When alpha-sodium tetrathioantimonate (pH: 7) is calculated with a Pourbaix diagram (r2SCAN, with tabulated energies of ions and oxides), the Gibbs free energy relative to the stable Pourbaix phases at 0.2 V and pH 7 is 0.33 eV/atom, the fraction of atoms, not counting oxygen and hydrogen, that pass into solution or the gas phase at pH 7 and a potential of 0.2 V is 69 % and the volume ratio of oxygen-containing solid products to the parent phase at pH 7 and 0.2 V is 0.0.